{"formula": "ordered Sn0.5Si0.5O2", "sg": "No. 7", "xc": "DFT-r2SCAN", "heat of formation [eV/atom]": -2.2}
{"formula": "AuLi3", "sg": "No. 225", "xc": "PBE+D3(BJ)", "cell volume per atom [Å³/atom]": 14, "measured": "volume 15.64 Å³/atom (diffraction)"}
{"formula": "Pb3Se2Te", "sg": "No. 12", "case": "Immm order", "xc": "MACE-MPA-0 (machine-learned potential)", "ΔE relative to the C2/m configuration [meV atom⁻¹]": 4.041}
{"formula": "Al7YN8", "sg": "No. 156", "xc": "DFT-PBEsol", "density [g cm⁻³]": 3.598, "mean NN distance [Å]": 1.916, "lattice constant a [Å]": 3.176, "unit cell dimension c [Å]": 20.59, "average of the 4 shortest interatomic distances from the Y site [Å]": 2.158}
{"formula": "VNb3CN3", "sg": "No. 25", "case": "+2% uniaxial strain along [010]", "xc": "PET-OMAD-S (machine-learned potential)", "cell volume per atom [Å³/atom]": 10}
{"formula": "Al2GaN3", "sg": "No. 8", "case": "Cm order with 50% unlike pairs", "xc": "HSE06@PBE", "theoretical bandgap energy [eV]": 4.7, "measured": "Al2GaN3 (alloy, P63mc): band gap 4.87 eV (film, optical transmittance and reflectance)"}
{"formula": "In2O", "sg": "No. 224", "case": "on the lattice of Hg2O", "xc": "DFT-PBEsol", "density of states N(E) averaged over approximately EF ± 0.2 eV [states/eV per atom]": 0.567}
{"formula": "BiSbSeTe2", "case": "free-standing 2D crystal", "xc": "r²SCAN+D3(BJ)", "remark": "doubtful", "conduction band minimum below the vacuum level [eV]": 4.3}
{"formula": "MnGeSb2TeSe4", "sg": "Cm", "xc": "PET-OMat-S (machine-learned potential)", "remark": "without LO-TO splitting", "highest phonon wavenumber at q = 0 (without LO–TO splitting) [1/cm]": 195}
{"formula": "ordered Cd0.5Zn0.5Te", "sg": "No. 166", "xc": "SevenNet-0 (machine-learned potential)", "heat of formation [eV/atom]": -0.3}
{"formula": "ordered Hf0.75Zr0.25Se2", "case": "free-standing 2D crystal, +3% uniaxial strain along a shortest lattice vector", "xc": "DFT-r2SCAN", "E_vac − E_VBM [eV]": 5.9}
{"formula": "ordered BaZr0.5Ti0.5O3", "sg": "No. 123", "case": "+4.5% uniaxial strain along [001], other dimensions held", "xc": "rigid-ion Morse (force field)", "remark": "doubtful", "E(ε) − E(0) [meV atom⁻¹]": 22.71, "tension-positive uniaxial stress [GPa]": 10.72}